Simulation summary

crystal & symmetry & system & method & remark & result & experiment \\
\hline
trigonal Al$_2$NP & P3m1 & - & MACE-MPA-0 (machine-learned potential) & without LO-TO splitting & highest zone-center phonon 642 cm-1 & - \\
tetragonal Ni$_2$NCl & P-4m2 & - & DFT-LDA & - & volume 12.0 Å³/atom & - \\
GeSi2N4 & Cc & +2% biaxial strain in the (001) plane, other dimensions held & PBEsol+D3(BJ) & - & theoretical band gap 2.80 eV & - \\
MnMoB2 & I-4m2 & - & MACE-MPA-0 (machine-learned potential) & - & lowest optical phonon at the zone centre (negative if imaginary) 150.8 cm⁻¹ & - \\
cubic triiron silicide & Pm-3m & - & DFT (PBEsol) & - & volume 10.9 Å³/atom & Fe3Si (Fm-3m): volume 11.34 Å³/atom (diffraction) \\
trigonal NbTaTiC$_3$ & P3m1 & (10-10) biaxial strain, ε = +1.5% & MACE-MPA-0 (machine-learned potential) & - & volume 11.1 Å³/atom & - \\
orthorhombic NiMnCsF$_6$ & Imma & - & PBE+U & - & largest spin moment on one atom 3.850 μB & - \\
monoclinic NiPdRu$_6$Si$_4$ & Pm & - & MACE-MPA-0 (machine-learned potential) & - & formation energy -0.42 eV/atom & - \\
tetragonal Co$_8$MoNb$_2$Ti & P-4m2 & (100) biaxial strain, ε = -1% & DFT (PBE) & - & density of states within about 0.4 eV of the Fermi level 1.561 states/eV per atom; spin polarisation near the Fermi level -11.77 %; largest spin moment on one atom 0.539 μB; energy relative to the unstrained cell 3.551 meV/atom; mean in-plane stress, positive in tension -4.258 GPa & - \\
Tb3Fe4Pb4 & Immm & - & DFT (PBE) & - & formation energy -0.01 eV/atom & - \\
orthorhombic Sn$_3$SiGe$_2$ & Imm2 & (001) biaxial strain, ε$_∥$ = +2%, ε$_⊥$ = 0 & DFT (r2SCAN) & - & energy relative to the unstrained cell 8.629 meV/atom; mean in-plane stress, positive in tension 2.358 GPa & - \\
hexagonal Cu$_3$S$_2$Se & P-6m2 & -2.4% [0001] uniaxial strain & DFT-LDA & - & volume 16.8 Å³/atom & - \\
SrB6 & Pm-3m & -2.4% uniaxial strain along [110], other dimensions held & DFT (PBEsol) & - & lowest optical phonon at the zone centre (negative if imaginary) 158.9 cm⁻¹ & - \\
rhombohedral Ge$_3$Si & R-3m & +1.5% shear, axes [11-20] and [1-100] & PET-OMat-S (machine-learned potential) & - & energy relative to the unstrained cell 0.834 meV/atom; shear stress 0.769 GPa & - \\
MnFeCoAl & F-43m & - & DFT (PBE) & - & magnetic moment 0.76 μB/atom & saturation moment per atom 0.775 μB (5 K, SQUID magnetometry) \\
cubic tungsten(VI) oxide & - & - & PET-MAD-S 1.6 (machine-learned potential) & - & energy relative to the Pbcm structure 40.21 meV/atom & - \\
Pb2LaNbO6 & C2/m & +0.5% biaxial strain in the (010) plane & DFT (PBE) & doubtful & hole mass (harmonic mean over directions) 0.890 m_e & - \\
monoclinic Al$_3$As$_2$Sb & Cm & - & PBEsol+D3(BJ) & - & theoretical band gap 0.58 eV & - \\
tetragonal SiGe & I-4m2 & (001) biaxial strain, ε = -1.6% & DFT (PBEsol) & doubtful: the gap is so narrow that the bands may be inverted & electron effective mass 0.26 m_e & - \\
trigonal GaIn$_5$P$_5$Sb & P3m1 & keeping the In$_5$GaAs$_5$Sb lattice & PET-MAD-S 1.6 (machine-learned potential) & - & bulk modulus 42 GPa & - \\
cubic Zn$_3$Sb$_2$P$_4$ & P-43m & - & DFT (r2SCAN) & - & volume 23.6 Å³/atom & - \\
trigonal Al$_2$InN$_3$ & P3m1 & - & DFT (r2SCAN) & - & volume 12.1 Å³/atom & - \\
trigonal Zn$_3$Cd$_3$Se$_2$Te$_4$ & P3m1 & +1% [1-100] uniaxial strain & DFT (PBE) & - & lattice constant a 4.440 Å; lattice constant c 21.65 Å; density 5.437 g/cm³; mean distance to the nearest neighbour 2.647 Å; shortest distance from Te to its first shell of neighbours 2.659 Å; longest distance from Te to its first shell of neighbours 2.847 Å & - \\
hexagonal lithium peroxide & - & - & PET-OMat-S (machine-learned potential) & - & volume 8.3 Å³/atom & volume 8.47 Å³/atom (diffraction) \\